Ta6TeS3 (Amm2) by r2SCAN+D3(BJ) -> average distance from S to its 5 nearest neighbors 2.565 angstrom
La6Cu3Ni (Amm2), +1% uniaxial strain along [010] by PET-OMAD-S (machine-learned potential) -> strain-induced change in total energy 0.288 meV atom⁻¹, uniaxial stress (+ tensile, − compressive) 0.384 GPa
TiCrNiAl (F-43m), -1.2% uniaxial strain along [001] by HSE -> theoretical energy gap 0.19 eV
L10 FePt (P4/mmm) by GGA-PBEsol -> DOS near EF (about ±0.2 eV) 0.638 states/eV per atom, average vF 5.186 10⁵ m/s, spin polarization near the Fermi level -34.65 %, maximum atom-resolved spin moment 2.890 μB; vs lab value: ordered moment = 2.8 μB (for Fe, by neutron diffraction, on a bulk sample)
Cd2Mg3S2Te3 (R3m), +2% biaxial strain in the (0001) plane, other dimensions held by HSE -> theoretical energy gap 1.50 eV
Ti4SiGe3Te4 (I-42m) by HSE (remark: doubtful: it includes the strain energy of another functional's geometry) -> enthalpy of formation -0.63 eV atom⁻¹
YSc2InN4 (P4mm), +0.75% equibiaxial strain in (001) by r²SCAN -> out-of-plane strain normal to (001) -0.556 %
NaAsTe2 (R3m) by LDA -> enthalpy of formation -0.34 eV atom⁻¹